DFT results

Crystal  Space group  System  lab value  Method  Remark  Result
Ga5Al3N3Sb3As2  P3m1  -  -  DFT-LDA  doubtful: the cell and its end members may not have kept one structure  energy of mixing from Ga5Al3N3As5 and Ga5Al3N3Sb5 in the P3m1 structure 7.201 meV/atom
NiAs2  Fm-3m  (111) surface, 10.2 Å film  -  PET-OMat-S (machine-learned potential)  -  surface energy 0.50 J/m²
lithium zinc phosphide (LiZnP)  -  thin film exposing the (110) face, approximately 14 Å thick, with Cu on the outermost Li sites  -  GGA-PBE  -  electron affinity 4.11 eV
RhNiAl2  P4/mmm  -  -  PET-OMat-S (machine-learned potential)  -  lowest optical phonon at the zone centre (negative if imaginary) 146.6 cm⁻¹
zinc-blende CuCl  F$\bar{4}$3m  -  volume = 19.90 Å³/atom (diffraction)  PET-OMat-S (machine-learned potential)  -  volume 19.7 Å³ per atom
titanium tantalum silicide (TiTaSi$_{4}$)  Amm2  neutral titanium-on-silicon antisite defect (Ti$_{Si}$) (site 3 of 4), 30-atom simulation cell, with respect to the elemental phases  -  rev-vdW-DF2  doubtful: it includes the strain energy of another functional's geometry  formation energy 0.36 eV
(001) ordered Sc$_{0.5}$Al$_{0.5}$N surface  I4$_{1}$/amd  8.3 Å thick film  -  GGA-PBE  -  electron affinity 2.38 eV
ordered In$_{0.75}$Ga$_{0.25}$Se$_{0.75}$S$_{0.25}$  Pm  nanosheet, thickness 1 layer  -  PBE+D3(BJ)  -  theoretical smallest direct gap 1.763 eV
BN  -  sheet  -  GGA-PBE  -  ionization potential 5.82 eV
HfTaV4  F-43m  Mo substituting for Ta, 1 in 4  -  GGA-PBE  doubtful  density of states within about 0.4 eV of the Fermi level 1.388 states/eV per atom
Ni$_{3}$Fe intermetallic  I4/mmm  (100)-oriented surface, 7.0 Å thick film  -  DFT-LDA  doubtful: it includes the strain energy of another functional's geometry  surface energy 2.92 J/m²
scandium tantalum oxide (ScTaO$_{4}$)  Cmmm  neutral scandium vacancy (V$_{Sc}$), calculated in a cell of 24 atoms  -  GGA-PBE  -  mean outward shift of the defect site's first shell of neighbours 0.132 Å; largest shift of a host atom 0.507 Å
K$_{2}$MnPI  Ima2  neutral potassium self-interstitial (K$_{i}$), 30-atom simulation cell, with respect to the elemental phases  -  MACE-MPA-0 (machine-learned potential)  not the ground state  formation energy 0.23 eV
ordered HfSe$_{1.5}$Te$_{0.5}$  P2$_{1}$/m  neutral hafnium vacancy (V$_{Hf}$) (next to 6 Se), calculated in a cell of 24 atoms  -  PBE+D3(BJ)  -  theoretical gap between filled and empty levels 0.000 eV
(010) ordered Zr$_{0.5}$Hf$_{0.5}$O$_{2}$ surface  Pmmn  7.1 Å thick film  -  GGA-PBE  doubtful: it includes the strain energy of another functional's geometry  surface energy 0.91 J/m²
ordered W$_{0.5}$Mo$_{0.5}$N  P6$_{3}$/mmc  neutral tungsten vacancy (V$_{W}$), calculated in a cell of 32 atoms  -  GGA-PBE  -  mean outward shift of the defect site's first shell of neighbours 0.031 Å; largest shift of a host atom 0.201 Å